Simulation summary

## stannite-type AZTS, +0.5% biaxial strain parallel to (001)
HSE06 hybrid DFT results
remark: without LO-TO splitting
highest phonon wavenumber at q = 0 (without LO–TO splitting): 342 cm-1

## monoclinic Cu5Au in C2/m, cell parameters taken from Cu5In
DFT (PBEsol) results
remark: without LO-TO splitting
highest phonon wavenumber at q = 0 (without LO–TO splitting): 219 cm-1

## cubic Ba3AlO in Pm-3m
HSE06 hybrid DFT results
remark: without LO-TO splitting
highest phonon wavenumber at q = 0 (without LO–TO splitting): 156 cm-1

## monoclinic zinc metavanadate in C2
DFT (PBEsol) results
remark: without LO-TO splitting
highest phonon wavenumber at q = 0 (without LO–TO splitting): 985 cm-1
experimental value: ZnV2O6 (C2/m): highest zone-centre phonon = 914 cm⁻¹ (powder, Raman)

## trigonal SrPb2Te3 in P-3m1
r2SCAN meta-GGA results
remark: without LO-TO splitting
highest phonon wavenumber at q = 0 (without LO–TO splitting): 137 cm-1

## rhombohedral GaSF in R3m, 8 GPa
BEEF-vdW results
remark: without LO-TO splitting
highest phonon wavenumber at q = 0 (without LO–TO splitting): 614 cm-1

## A15 niobium stannide, -2% strain applied along the [111] axis
MACE-MPA-0 (machine-learned potential) results
remark: without LO-TO splitting
highest phonon wavenumber at q = 0 (without LO–TO splitting): 154 cm-1

## monoclinic PtCo4Pd in P2/m
r2SCAN meta-GGA results
remark: without LO-TO splitting
highest phonon wavenumber at q = 0 (without LO–TO splitting): 288 cm-1

## Hf2NbC3 in P-3m1
DFT (PBEsol) results
remark: without LO-TO splitting
highest phonon wavenumber at q = 0 (without LO–TO splitting): 647 cm-1

## rhombohedral magnesium metastannate in R3c
PET-OMAD-S (machine-learned potential) results
remark: without LO-TO splitting
highest phonon wavenumber at q = 0 (without LO–TO splitting): 660 cm-1

## L12 PtAu3 in Pm-3m
BEEF-vdW results
remark: without LO-TO splitting
highest phonon wavenumber at q = 0 (without LO–TO splitting): 141 cm-1

## orthorhombic Hf2CoN in Cmcm
r2SCAN meta-GGA results
remark: without LO-TO splitting
highest phonon wavenumber at q = 0 (without LO–TO splitting): 488 cm-1

## tetragonal ordered Rb0.5K1.5Se in P-4m2
PET-OMAD-S (machine-learned potential) results
remark: without LO-TO splitting
highest phonon wavenumber at q = 0 (without LO–TO splitting): 131 cm-1

## trigonal ordered Ti0.5Zr0.5SSe in P-3m1, 6 GPa
HSE06+D3(BJ) results
remark: without LO-TO splitting
highest phonon wavenumber at q = 0 (without LO–TO splitting): 400 cm-1

## orthorhombic CsPSSe2 in Immm, +1.6% [100] uniaxial strain, lateral dimensions fixed
HSE06 hybrid DFT results
remark: without LO-TO splitting
highest phonon wavenumber at q = 0 (without LO–TO splitting): 530 cm-1

## TiIrRhIn in I-4m2, +0.5% biaxial strain in the (001) plane
r2SCAN meta-GGA results
remark: without LO-TO splitting
highest phonon wavenumber at q = 0 (without LO–TO splitting): 237 cm-1

## tetragonal Sc3Zn2Ga in P4/mmm
SevenNet-0 (machine-learned potential) results
remark: without LO-TO splitting
highest phonon wavenumber at q = 0 (without LO–TO splitting): 160 cm-1

## tetragonal BaAuP in I4_1md
r2SCAN meta-GGA results
remark: without LO-TO splitting
highest phonon wavenumber at q = 0 (without LO–TO splitting): 271 cm-1

## orthorhombic CsAuTe in Cmcm
PBEsol+D3(BJ) results
remark: without LO-TO splitting
highest phonon wavenumber at q = 0 (without LO–TO splitting): 202 cm-1

## monoclinic Hf2ZrTi3N6 in C2/m, +1.6% [100] uniaxial strain, lateral dimensions fixed
PET-MAD-S 1.6 (machine-learned potential) results
remark: without LO-TO splitting
highest phonon wavenumber at q = 0 (without LO–TO splitting): 548 cm-1

## tetragonal BaCuF4 in P4/mbm
SevenNet-l3i5 (machine-learned potential) results
remark: without LO-TO splitting
highest phonon wavenumber at q = 0 (without LO–TO splitting): 472 cm-1

## LaIr3B2 in P6/mmm
DFT (PBEsol) results
remark: without LO-TO splitting
highest phonon wavenumber at q = 0 (without LO–TO splitting): 619 cm-1

## cubic Cs2NaAlCl6 in Fm-3m
DFT (PBEsol) results
remark: without LO-TO splitting
highest phonon wavenumber at q = 0 (without LO–TO splitting): 337 cm-1

## MoMn2Si in Fm-3m
PET-OMAD-S (machine-learned potential) results
remark: without LO-TO splitting
highest phonon wavenumber at q = 0 (without LO–TO splitting): 330 cm-1